Calculations on ScPrO3 (Pnma) with PBE0 yield an optical dielectric constant of 4.25.
Measurements on SnO2 (P42/mnm) find an electronic permittivity of 4 (rutile). With r²SCANh, we obtain for rutile SnO2 (P42/mnm) an optical dielectric constant of 3.89.
In the lab, KN3 (I4/mcm) shows an electronic permittivity of 2.3. With PBE+D3, we obtain for tetragonal KN3 (I4/mcm) an optical dielectric constant of 2.55.
In experiments on MnTbO3 (Pnma), the electronic permittivity is 5.73 (orthorhombic distorted perovskite, single crystal, along c, infrared reflectivity). Calculations on orthorhombic MnTbO3 (on the r2SCAN+D3 structure) with HSE (remark: on the structure from r²SCAN+D3) yield an optical dielectric constant of 4.94.
With PBEsol+U, we obtain for Eu2W3O12 (C2/c) (remark: on the crystal relaxed again in that, with a U of 8.8 eV on Eu and 6.2 eV on W) an optical dielectric constant of 4.18.
Measurements on SnCdP2 (I-42d) find an electronic permittivity of 10 (chalcopyrite). With r²SCANh, we obtain for SnCdP2 chalcopyrite an optical dielectric constant of 9.80.
In experiments on Cr2CdSe4 (Fd-3m), the electronic permittivity is 11 (spinel, 295 K). Calculations on spinel Cr2CdSe4 (Fd-3m) with revPBE+D3 (remark: D3 may have made this false) yield an optical dielectric constant of 12.2.
Calculations on hexagonal perovskite Nb4Ba5O15 with HSEsol yield an optical dielectric constant of 4.45.